| Crystal | Space group | experimental value | Method | Formation energy from the elements [eV atom⁻¹] |
|---|---|---|---|---|
| Mo2SeS3 | P3m1 | - | r2SCAN+D4 | -0.93 |
| RbBF4 | Pnma | formation enthalpy = -1880 kJ/mol (298.15 K, National Bureau of Standards critical evaluation of thermochemical measurements) | DFT (r2SCAN) | -3.25 |
| ZnMgNa2H6 | P21/c | - | DFT (r2SCAN) | -0.18 |
| ScNiAs | F-43m | - | DFT (r2SCAN) | -1.08 |
| ScGd2C2I | P-3m1 | - | DFT (r2SCAN) | -0.74 |
| YSiAs2F13 | P1 | - | DFT (r2SCAN) | -3.05 |
| Ni2CsSe2 | I4/mmm | - | DFT-PBE | -0.52 |
| LaWN3 | R3c | - | DFT (r2SCAN) | -1.22 |
| LiIrS2 | P-3m1 | - | r2SCAN+rVV10 | -0.88 |
| SnPb2ClF5 | P4mm | - | HSE06+D3 | -2.18 |
| Rh2ThP2 | P4/nmm | - | DFT-PBEsol | -1.23 |
| ZnRu2Si2 | I4/mmm | - | DFT (r2SCAN) | -0.55 |